WSSe (space group R3m), 2D sheet, 4-layer-thick film
functional: r2SCAN+rVV10
remark: doubtful
electron work function: 3.38 eV

fcc Au
functional: DFT (PBEsol)
average DOS within approximately ±0.4 eV of the Fermi level: 0.325 states/eV per atom

ordered Sc$_{0.8}$In$_{0.2}$N(100) slab (space group I4/m), film 10.8 angstroms in thickness
functional: PET-OMAD-S (machine-learned potential)
E$_{surf}$: 1.68 J m⁻²

Hf$_2$N$_2$O (space group I4/mmm)
functional: DFT (PBEsol)
formation enthalpy: -2.33 eV per atom

MgZr (space group R-3m), (11-20) surface, 6.1 Å film
functional: DFT (PBEsol)
computed E$_g$: 0.00 eV

BiF$_5$ (space group I4/m)
functional: DFT-LDA
computed E$_g$: 1.87 eV

Bi$_2$O$_2$Se(101) slab (space group I4/mmm), film 3.7 angstroms in thickness
functional: HSE06@PBE
IP: 5.70 eV
measured: Bi2O2Se (I4/mmm): ionisation energy 5.1 eV (n-type, valence band level)

NiFeB(110) slab (space group Fmmm), film 5.3 angstroms in thickness
functional: DFT-LDA
average DOS within approximately ±0.2 eV of the Fermi level: 0.719 states/eV per atom
near-E$_F$ spin polarization: -44.82 %
largest local spin magnetic moment μ$_{spin}$: 2.995 μ_B

Al3PN2 (space group Cmc21), (110) surface, 10.1 Å film
functional: PBE0@PBE
electron affinity χ: 2.78 eV

Cd$_6$SeS$_5$ (space group Cm)
functional: DFT (r2SCAN)
orientationally averaged effective hole mass (harmonic average): 0.332 mₑ
largest normal-mode wavenumber at the simulation cell's Brillouin-zone center: 290.6 cm-1
E$_{mix}$ (ref. CdSe and CdS, both F-43m): 2.446 meV/atom

rock-salt SnS
functional: SevenNet-0 (machine-learned potential)
atomic volume: 25.0 Å^3/atom
measured: volume 24.39 Å³/atom (diffraction)

HfSnSi2O8 (space group I-4m2), In substituting for Si (site 1 of 2), 1 in 6
functional: LAK
remark: doubtful: it includes the strain energy of another functional's geometry
energy of substitution: 7.77 eV

thortveitite-type In$_2$Ge$_2$O$_7$(110) slab, film 10.6 angstroms in thickness
functional: DFT-LDA
electron affinity χ: 6.20 eV

Sn$_4$Pd(110) slab (space group Ccce), film 8.6 angstroms in thickness
functional: revPBE
average DOS within approximately ±0.2 eV of the Fermi level: 0.453 states/eV per atom

β-ZrI$_2$
functional: rev-vdW-DF2
computed E$_g$: 0.20 eV
measured: band gap 0.1 eV (β (WTe2 type), approximate, electrical)

Sr$_5$P$_3$O$_{12}$ (space group P-1)
functional: DFT (PBEsol)
remark: doubtful
average DOS within approximately ±0.4 eV of the Fermi level: 0.088 states/eV per atom

α-cristobalite SiO$_2$(001) slab (space group P4$_3$2$_1$2), film 5.3 angstroms in thickness
functional: DFT (PBEsol)
IP: 7.93 eV
measured: SiO2 (amorphous): ionisation energy 9.4 eV

HfZrSe2Te2 (space group P2/m), sheet, 1 layer
functional: PBE+D3(BJ)
remark: doubtful
average DOS within approximately ±0.2 eV of the Fermi level: 0.194 states/eV per atom

ordered GaP$_{0.5}$As$_{0.5}$(11-20) slab (space group P3m1), film 3.9 angstroms in thickness
functional: DFT-LDA
E$_{surf}$: 0.68 J m⁻²

body-centered tetragonal In(100) slab, film 5.0 angstroms in thickness
functional: DFT (PBEsol)
mean distance to the closest neighbouring atom: 3.276 Å
slab thickness d between the centres of the outermost atoms: 3.361 Å

2H-AlN, neutral Li interstitial defect (Li$_{i}$), supercell size: 48 atoms, reference: pure elements
functional: DFT (r2SCAN)
ΔE$_f$: 4.38 eV

Ag, (0001) slab, t ≈ 14 Å, outermost Ag atoms replaced with Ti
functional: DFT (PBE)
average DOS within approximately ±0.2 eV of the Fermi level: 0.882 states/eV per atom
near-E$_F$ spin polarization: 13.02 %
largest local spin magnetic moment μ$_{spin}$: 0.479 μ_B

Si3C (space group P-4m2), P substituting for C, 1 in 8
functional: LAK
remark: doubtful: it includes the strain energy of another functional's geometry
energy of substitution: -0.99 eV

t-ZrO$_2$(100) slab, film 9.1 angstroms in thickness
functional: DFT (PBEsol)
electron affinity χ: 2.17 eV
measured: ZrO2 (phase not stated): electron affinity 2.4 eV

ordered Nb$_{0.5}$Ta$_{0.5}$TiO$_4$ (space group C2/m)
functional: DFT-LDA
magnetic moment per atom: 0.00 μB/atom

BaHfSbBi (space group R3m)
functional: PET-OMat-S (machine-learned potential)
bulk elastic modulus: 47 GPa

TlGaGe2Te2 (space group R3m), neutral Te vacancy (next to 3 Tl), 24-atom cell
functional: PBE+D3(BJ)
average outward displacement of the defect's nearest neighbors: -0.201 Å
maximum atomic displacement in the host lattice: 1.191 Å

YFe3 (space group R-3m)
functional: DFT (PBE)
computed E$_g$: 0.00 eV

PbGa$_9$Pd$_2$ (space group P1), dopant pair: middle
functional: DFT (PBEsol)
defect pairing energy (negative when pairing is favourable): -0.869 eV

W$_6$Nb (space group C2/m)
functional: PET-OMat-S (machine-learned potential)
lowest ω$_{opt}$(Γ) (< 0 if imaginary): 98.25 cm-1

Al$_2$O$_3$ (space group R-3), Al-site Ce (Ce$_{Al}$) (site 2 of 3), 1 in every 16 substituted
functional: DFT (PBE)
energy of substitution: 1.59 eV

ordered BaSe$_{0.5}$S$_{0.5}$ (space group P4/mmm)
functional: DFT (PBE)
VRH shear modulus G: 22.76 GPa
Hill-averaged Young's modulus: 57.12 GPa
E$_{mix}$ (ref. BaS and BaSe, both Fm-3m): 12.47 meV/atom
Poisson's ratio from the Hill-averaged bulk and shear moduli: 0.255
polycrystalline longitudinal elastic wave velocity v$_l$: 3.892 km/s
aggregate shear-wave velocity V$_S$: 2.233 km/s